DFT results

TiRuAuSn in I-4m2 by PET-OMAD-S (machine-learned potential) → volume 16 Å³ per atom
CV2 in P-3m1, under uniaxial strain of +1.2% in the [11-20] direction by DFT-HSE06 → volume 10 Å³ per atom; vs experimental value: unstrained CV2 (Pbcn): volume = 10.99 Å³/atom (diffraction)
Mg4PtPdGe2 in P-6m2 by DFT-HSE06 → volume 18 Å³ per atom
CsRbCaCl4 in I4mm by PET-MAD-S 1.6 (machine-learned potential) → volume 35 Å³ per atom
Al5PBi2Sb2 in R3m, (0001)-plane biaxial strain: +0.8% by DFT-r2SCAN → volume 29 Å³ per atom
Na8SeO3 in Pm-3m by DFT (LDA) → volume 16 Å³ per atom
Ag3InGa2Te6 in C2 by DFT-r2SCAN → volume 32 Å³ per atom
Pb3SnS4 in R-3m, external pressure of 4 GPa by PET-MAD-S 1.6 (machine-learned potential) → volume 25 Å³ per atom
Pd2PtAl in P4/mmm by PET-OMat-S (machine-learned potential) → volume 15 Å³ per atom
Pb3S2Se in C2/c by PET-OMat-S (machine-learned potential) → volume 28 Å³ per atom
Ta2W3Ru2 in R-3m by PET-MAD-S 1.6 (machine-learned potential) → volume 16 Å³ per atom
Pb2SnS2Te in P-3m1, under uniaxial strain of +2.4% in the [0001] direction by SCAN → volume 28 Å³ per atom
Au2InGaO4 in Pnnm by DFT-r2SCAN → volume 13 Å³ per atom
K6PbGeSe6 in Cm by DFT-r2SCAN → volume 34 Å³ per atom
hcp Au in P63/mmc, +1% uniaxial strain along [11-20] by OFR2 → volume 17 Å³ per atom; vs experimental value: unstrained Au (P63/mmc): volume = 17.77 Å³/atom (diffraction)
MoWSe4 in P-6m2 by HSE06+D3(BJ) → volume 19 Å³ per atom
Co4NbV3 in I4/mmm by SevenNet-0 (machine-learned potential) → volume 12 Å³ per atom
BiSbSeTe2 in P2/m by rVV10 → volume 33 Å³ per atom
Ta3TiVN5 in P3m1 by DFT-PBEsol → volume 10 Å³ per atom
ScIrGa2 in Cmcm, -1.5% uniaxial strain along [010] by DFT-r2SCAN → volume 17 Å³ per atom
TiZnGa in P-6m2 by DFT-HSE06 → volume 15 Å³ per atom
BaSrMnWO6 in F-43m by MACE-MPA-0 (machine-learned potential) → volume 14 Å³ per atom
Pt3AuInSn in P3m1 by SevenNet-l3i5 (machine-learned potential) → volume 18 Å³ per atom
Au6Cu in P4/mmm by DFT-r2SCAN → volume 18 Å³ per atom